{"formula": "ZrSnO₄", "sg": "I4̄m2, #119", "xc": "r2SCAN+D3(BJ)-ATM", "theoretical band gap Eg [eV]": 3.95}
{"formula": "HfTi₂V₂N₅", "sg": "I4/mmm, #139", "xc": "TM", "theoretical band gap Eg [eV]": 0.00}
{"formula": "HfPtNiIn(110)", "sg": "F4̄3m, #216", "case": "6.8 Å thick layer", "xc": "PBEsol", "theoretical band gap Eg [eV]": 0.00}
{"formula": "AuCrTe₂(112̄0)", "sg": "R3̄m, #166", "case": "5.9 Å thick layer", "xc": "HSE06", "theoretical band gap Eg [eV]": 0.00}
{"formula": "BaIn2O4", "sg": "P21/m", "xc": "rSCAN", "theoretical band gap Eg [eV]": 2.78, "experiment": "BaIn2O4 (monoclinic, P21/c): band gap 2.8 eV (powder, diffuse reflectance)"}
{"formula": "ordered TiGe₀.₅Si₁.₅(110)", "sg": "Pmm2, #25", "case": "9.0 Å thick layer", "xc": "HSE06", "theoretical band gap Eg [eV]": 0.00}
{"formula": "ordered Zn₀.₅Cd₀.₅As₄", "sg": "P1̄, #2", "xc": "HSE06", "remark": "doubtful", "theoretical band gap Eg [eV]": 0.30}
{"formula": "CsAuSe₃", "sg": "C2/c, #15", "xc": "HISS+SOC", "theoretical band gap Eg [eV]": 2.49}
{"formula": "ScAlGe(100)", "sg": "C2/m, #12", "case": "16.4 Å thick layer", "xc": "HSE12+SOC", "theoretical band gap Eg [eV]": 0.00}
{"formula": "Ba₅Sr₄Mg", "sg": "P4/mmm, #123", "xc": "HISS", "theoretical band gap Eg [eV]": 0.00}
{"formula": "Ti₄TaV₃N₄", "sg": "I4mm, #107", "xc": "PBEsol+DMFT", "theoretical band gap Eg [eV]": 0.00}
{"formula": "ordered In₀.₅Ga₀.₅P₀.₂₅Sb₀.₇₅(112̄0)", "sg": "P3m1, #156", "case": "8.7 Å thick layer", "xc": "PBEsol", "theoretical band gap Eg [eV]": 0.96}